DFT results

BC2N in P2221, -1.6% biaxial strain in the (010) plane; PBEsol; lattice constant a: 3.524 Å; lattice constant b: 3.651 Å; lattice constant c: 3.530 Å; density: 3.571 g/cm³; mean distance to the nearest neighbour: 1.533 Å; shortest distance from N to its first shell of neighbours: 1.533 Å
monoclinic ordered Zr$_{0.25}$Ti$_{0.75}$Si in P2$_1$/m, +0.75% [010] uniaxial strain; r²SCAN; lattice constant a: 6.627 Å; lattice constant b: 3.704 Å; lattice constant c: 10.16 Å; density: 4.623 g/cm³; mean distance to the nearest neighbour: 2.509 Å; shortest distance from Zr to its first shell of neighbours: 2.644 Å
AlB3N3As in P3m1; r2SCAN+D3(BJ); lattice constant a: 2.666 Å; lattice constant c: 14.31 Å; density: 3.325 g/cm³; mean distance to the nearest neighbour: 1.755 Å; shortest distance from As to its first shell of neighbours: 2.177 Å; longest distance from As to its first shell of neighbours: 2.177 Å
orthorhombic ZnGaAlO$_4$ in Imma, biaxial ε$_∥$ = +1.2%, (001) plane; PBEsol; lattice constant a: 5.844 Å; lattice constant b: 5.919 Å; lattice constant c: 8.132 Å; density: 5.338 g/cm³; mean distance to the nearest neighbour: 1.940 Å; shortest distance from Ga to its first shell of neighbours: 1.990 Å
C54 TiSi$_2$ in Fddd, biaxial ε$_∥$ = -0.8%, (010) plane; PBE; lattice constant a: 4.768 Å; lattice constant b: 8.278 Å; lattice constant c: 8.488 Å; density: 4.125 g/cm³; mean distance to the nearest neighbour: 2.523 Å; shortest distance from Ti to its first shell of neighbours: 2.538 Å [measured: TiSi2 (Fddd): a = 4.8, b = 8.27, c = 8.55 Å (quoted from Rosenkranz and Frommeyer, on the paper's own axes); unstrained TiSi2 (Fddd): density 4.043 g/cm³]
MgY4ScOs2 in R-3m, at 3 GPa; PBE; lattice constant a: 4.959 Å; lattice constant c: 24.44 Å; density: 7.707 g/cm³; mean distance to the nearest neighbour: 3.016 Å; shortest distance from Os to its first shell of neighbours: 3.002 Å; longest distance from Os to its first shell of neighbours: 3.556 Å
rhombohedral CuSbSe$_2$ in R3m; PBE (remark: doubtful); lattice constant a: 4.121 Å; lattice constant c: 21.65 Å
monoclinic PdPtCo$_2$O$_4$ in C2/m, biaxial ε$_∥$ = +1%, (010) plane; LDA; lattice constant a: 11.93 Å; lattice constant b: 2.760 Å; lattice constant c: 4.862 Å; density: 10.12 g/cm³; mean distance to the nearest neighbour: 1.900 Å; shortest distance from Co to its first shell of neighbours: 1.866 Å